tungsten titanium telluride (W₂TiTe₆) (P6̄m2, #187) by r²SCAN+rVV10 => cell volume per atom 27.3 A^3/atom
Mg-Ti-Ir compound MgTi₃Ir₄ (R3̄m, #166) by r²SCAN => cell volume per atom 14.9 A^3/atom
Ba-Rh-Zn compound BaRh₃Zn₂ (P6/mmm, #191), (0001)-plane biaxial strain: -1.2% by HSE06 => cell volume per atom 17.9 A^3/atom
barium lanthanum niobium oxide (BaLa₂Nb₂O₉) (I4/mmm, #139), +1% uniaxial deformation along [100] by HSE06 => cell volume per atom 14.2 A^3/atom
TiTa2Al2 (P4/mbm) by MS-B86bl => cell volume per atom 16.8 A^3/atom
Ba2Ca2Cu4BiSb3 (Cm) by PBEsol => cell volume per atom 25.4 A^3/atom
Ga₆AlPSb₆ (Imm2, #44) by HSE06 => cell volume per atom 27.6 A^3/atom
rubidium potassium silver antimonide (Rb₂KAg₃Sb₂) (R3̄m, #166) by PBEsol => cell volume per atom 32.0 A^3/atom
rock-salt YSe (Fm-3m) by SOGGA11 => cell volume per atom 23.8 A^3/atom [lab value: volume = 23.19 Å³/atom (diffraction)]
InSH (Pm) by LDA => cell volume per atom 20.6 A^3/atom
Ge₃SiC₂ (Cm, #8), 7.5 GPa by GFN1-xTB (tight binding) => cell volume per atom 15.0 A^3/atom
C₂H₆N₄Se₂ (P2₁/c, #14), 1.5 GPa by BEEF-vdW => cell volume per atom 11.5 A^3/atom